{"compound": "VPtSi", "space_group": "P6_3/mmc, hexagonal", "method": "vdW-DF-cx", "remark": "doubtful: it includes the strain energy of another functional's geometry", "formation energy [eV/atom]": -0.54}
{"compound": "rhombohedral KNbO3", "space_group": "R3m", "method": "DFT-r2SCAN", "formation energy [eV/atom]": -2.78, "observed": "KNbO3 (orthorhombic perovskite, Amm2): formation enthalpy -1336 kJ/mol, or -2.769 eV/atom (powder, 298 K, oxide melt solution calorimetry with thermochemical cycle)"}
{"compound": "HfCoP", "space_group": "P-6m2, hexagonal", "method": "RPA@r2SCAN", "remark": "doubtful: it includes the strain energy of another functional's geometry", "formation energy [eV/atom]": -0.92}
{"compound": "AgNaSn2Cl6", "space_group": "R3", "method": "SevenNet-0 (machine-learned potential)", "formation energy [eV/atom]": -1.14}
{"compound": "Nb4VCrC2N4", "space_group": "Cm, monoclinic", "method": "DFT-r2SCAN", "formation energy [eV/atom]": -0.79}
{"compound": "MoPt", "space_group": "Pmma", "method": "DFT-r2SCAN", "formation energy [eV/atom]": -0.35}
{"compound": "CuAl3As2Te2", "space_group": "P-4m2, tetragonal", "method": "SevenNet-l3i5 (machine-learned potential)", "formation energy [eV/atom]": -0.41}
{"compound": "HfTa2WO10", "space_group": "P4mm, tetragonal", "method": "mBEEF", "remark": "doubtful: it includes the strain energy of another functional's geometry", "formation energy [eV/atom]": -2.92}
{"compound": "Fr2Li3I2Br3", "space_group": "C2/m, monoclinic", "method": "PET-MAD-S 1.6 (machine-learned potential)", "formation energy [eV/atom]": -1.79}
{"compound": "Hf2SiC", "space_group": "P6_3/mmc, hexagonal", "method": "MS2", "formation energy [eV/atom]": -0.79}
{"compound": "IrPdCuGa", "space_group": "F-43m", "method": "DFT-PBEsol", "formation energy [eV/atom]": -0.32}
{"compound": "Ag2HgSnTe4", "space_group": "I-42m", "method": "DFT-PBEsol", "formation energy [eV/atom]": -0.10}
{"compound": "In4AlP3Sb2", "space_group": "Imm2", "method": "DFT-PBEsol", "formation energy [eV/atom]": -0.15}
{"compound": "K2LaYO4", "space_group": "P2/m, monoclinic", "method": "SCAN", "remark": "doubtful: it includes the strain energy of another functional's geometry", "formation energy [eV/atom]": -3.02}
{"compound": "PbGe4Si", "space_group": "P3m1, trigonal", "method": "DFT-HSE06", "remark": "doubtful: it includes the strain energy of another functional's geometry", "formation energy [eV/atom]": 0.18}
{"compound": "PbSc2SnO6", "space_group": "R3", "method": "r2SCAN+rVV10", "formation energy [eV/atom]": -2.72}
{"compound": "Sc6AlFeO2", "space_group": "Fm-3m", "method": "rev-vdW-DF2", "remark": "doubtful: it includes the strain energy of another functional's geometry", "formation energy [eV/atom]": -1.41}
{"compound": "Cs2SnF3Br", "space_group": "I4mm, tetragonal", "method": "SevenNet-0 (machine-learned potential)", "formation energy [eV/atom]": -2.30}
{"compound": "NbMoS2Se2", "space_group": "P-6m2, hexagonal", "method": "rVV10", "formation energy [eV/atom]": -0.89}
{"compound": "Lu2Cu2S2TeSe", "space_group": "Cm, monoclinic", "method": "MACE-MPA-0 (machine-learned potential)", "formation energy [eV/atom]": -1.20}
{"compound": "Sn4SSe2Te", "space_group": "R3m, rhombohedral", "method": "DFT-PBEsol", "formation energy [eV/atom]": -0.41}
{"compound": "CsZnP", "space_group": "P6_3/mmc, hexagonal", "method": "DFT-r2SCAN", "formation energy [eV/atom]": -0.53}
{"compound": "FePdP", "space_group": "P4/nmm, tetragonal", "method": "RPA@PBEsol", "remark": "doubtful: it includes the strain energy of another functional's geometry", "formation energy [eV/atom]": -0.43}
{"compound": "MoPt2Se4Te2", "space_group": "P-3m1, trigonal", "method": "DFT-PBEsol", "remark": "doubtful: it includes the strain energy of another functional's geometry", "formation energy [eV/atom]": -0.26}
{"compound": "WRuIr2", "space_group": "Ama2, orthorhombic", "method": "DFT-PBEsol", "formation energy [eV/atom]": -0.34}
{"compound": "MgPtIn", "space_group": "F-43m, cubic", "method": "LAK", "formation energy [eV/atom]": -0.70}
{"compound": "NiGaP", "space_group": "F-43m, cubic", "method": "r2SCAN-L", "formation energy [eV/atom]": -0.27}
{"compound": "RbHg4P2Bi", "space_group": "R-3m, rhombohedral", "method": "DFT-r2SCAN", "formation energy [eV/atom]": -0.05}
{"compound": "Hf3Se2", "space_group": "I4/mmm", "method": "r2SCAN+rVV10", "formation energy [eV/atom]": -1.08}
{"compound": "CaCdHgF6", "space_group": "Imm2", "method": "DFT-r2SCAN", "formation energy [eV/atom]": -2.78}
{"compound": "ZrTi7N4", "space_group": "Imm2, orthorhombic", "method": "DFT (LDA)", "remark": "doubtful: it includes the strain energy of another functional's geometry", "formation energy [eV/atom]": -1.59}
{"compound": "TaNb2AsSb2", "space_group": "Imm2, orthorhombic", "method": "DFT-PBEsol", "formation energy [eV/atom]": -0.29}